1. AlGaB2N4 in #160, ε_biax = +1% in the (0001) plane: HSE06 hybrid DFT calculated band-gap energy 4.10 eV
2. Hf3CN2 in Immm: r2SCAN meta-GGA E_f -1.70 eV atom⁻¹
3. Al3CuAs2Te2 in #115: r2SCAN+D3(BJ)-ATM volume 24.7 Å³/atom
4. LaRbS2 in #160: HSE06 hybrid DFT calculated band-gap energy 3.57 eV [experiment: LaRbS2 (R-3m): band gap = 3.84 eV (doped, band edge in photoluminescence excitation)]
5. RhLaGe3 in #42: GAM volume 20.2 Å³/atom
6. Cs2AuCl in Fm-3m: HSEsol calculated band-gap energy 3.73 eV
7. Ga3InTe2Se2 in #160, ε_biax = -0.5% in the (0001) plane: HSE06+D3(BJ) (remark: without LO-TO splitting) ω_max(Γ) 303 cm^-1
8. In4AlAsSb4 in R3m: r2SCAN meta-GGA a-axis lattice constant 4.520 Å, c 55.39 Å, density 5.330 g/cc, nearest-neighbor distance averaged over all atoms 2.729 Å
9. Hg2ZnMgO4 in #2: HSE06 hybrid DFT E_f -1.13 eV atom⁻¹
10. Hf2N in #164: HSEsol density of states within about 0.2 eV of the Fermi energy 0.552 states/eV per atom, ⟨vF⟩ 4.023 10⁵ m/s
11. BaRbSb in #194: PET-OMat-S (machine-learned potential) GH 5.06 GPa, VRH Young's modulus 14.01 GPa, elastic constant C11 33.55 GPa, elastic constant C12 31.56 GPa, elastic constant C13 5.91 GPa, elastic constant C33 33.65 GPa
12. InIr2Ti in #123: GGA-PBEsol bulk resistivity × MFP, directional mean 14.44 10⁻¹⁶ Ω m², ρλ perpendicular to the c-axis 44.59 10⁻¹⁶ Ω m², ρ0 × λ (∥ c) 6.138 10⁻¹⁶ Ω m², ν_VRH 0.322, longitudinal sound velocity vl (polycrystalline) 4.911 km/s, transverse elastic wave velocity in the polycrystal 2.517 km/s
13. BiSc2As in #166: GGA-PBEsol elastic constant C13 62.09 GPa, elastic constant C33 113.3 GPa, elastic constant C44 58.12 GPa, ν_VRH 0.285, longitudinal sound velocity vl (polycrystalline) 4.371 km/s, transverse elastic wave velocity in the polycrystal 2.397 km/s
14. ZnCuAgGeTe4 in #82: GGA-PBEsol elastic constant C33 67.89 GPa, elastic constant C44 27.25 GPa, ν_VRH 0.337, longitudinal sound velocity vl (polycrystalline) 3.591 km/s, transverse elastic wave velocity in the polycrystal 1.782 km/s, Debye temperature from elastic constants 195.8 K
15. Sc3In2Al2N7 in R-3m, +2% biaxial strain in the (0001) plane, other dimensions held: PBE0 calculated minimum direct energy gap 3.125 eV, energy difference ΔE with respect to the unstrained lattice 14.58 meV/atom, mean in-plane stress (negative in compression) 10.42 GPa
16. chalcopyrite SnCdP2, +6.75% shear, axes [001] and [100]: r2SCAN meta-GGA energy difference ΔE with respect to the unstrained lattice 15.64 meV/atom, shear stress τ 2.910 GPa
17. La3SeS2 in #164: r2SCAN meta-GGA ρ0 × λ (∥ c) 14.34 10⁻¹⁶ Ω m²
18. PtMgO3 in #161: MACE-MPA-0 (machine-learned potential) E_f -1.53 eV atom⁻¹
19. Te2O3F2 in #2, ε_biax = +1% in the (001) plane: RS-DDH calculated minimum direct energy gap 5.616 eV
20. InAg4La in #216: r2SCAN+D3(BJ) (remark: doubtful: it includes the strain energy of another functional's geometry) E_f -0.29 eV atom⁻¹
21. Pd2LaMg in #166: GGA-PBEsol K0 76 GPa
22. Y5SbP4 in #71, +2.25% shear, axes [010] and [001]: SevenNet-0 (machine-learned potential) energy difference ΔE with respect to the unstrained lattice 0.899 meV/atom, shear stress τ 0.516 GPa
23. GaPt2CaSr in #44, ε_biax = -0.5% in the (010) plane: r2SCAN+SOC density of states within about 0.2 eV of the Fermi energy 0.356 states/eV per atom
24. Ga2S3 in #44: PET-MAD-S 1.6 (machine-learned potential) volume 21.9 Å³/atom [experiment: Ga2S3 (Cc): volume = 21.34 Å³/atom (294 K, diffraction)]
25. Ba3HfZr2O9 in P-3m1: MACE-MPA-0 (machine-learned potential) volume 15.2 Å³/atom
26. As2Se3 in #164: RPA@r2SCAN E_f -0.08 eV atom⁻¹ [experiment: As2Se3 (P21/c): formation enthalpy = -85.9 kJ/mol (at 298 K, by fluorine combustion calorimetry)]
27. Zn2MgS2Se in #119: PET-OMAD-S+D3(BJ) (machine-learned potential) E_f -0.98 eV atom⁻¹
28. Rh4Ti in #87: GGA-PBEsol ρλ perpendicular to the c-axis 11.96 10⁻¹⁶ Ω m², ρ0 × λ (∥ c) 12.93 10⁻¹⁶ Ω m², ν_VRH 0.285, longitudinal sound velocity vl (polycrystalline) 6.269 km/s, transverse elastic wave velocity in the polycrystal 3.436 km/s, Debye temperature from elastic constants 476.1 K
29. SnAg2Se2Te in #36: DFT-LDA volume 28.0 Å³/atom
30. Ba2MnZn2As2O2 in I4/mmm: HSE06 hybrid DFT volume 19.6 Å³/atom
31. TiSrSb in #139, cell parameters taken from SrScSb: DFT-LDA total magnetic moment per atom 0.22 μB per atom
32. PtAg7 in #225: GGA-PBEsol ν_VRH 0.350, longitudinal sound velocity vl (polycrystalline) 4.069 km/s, transverse elastic wave velocity in the polycrystal 1.953 km/s, Debye temperature from elastic constants 257.7 K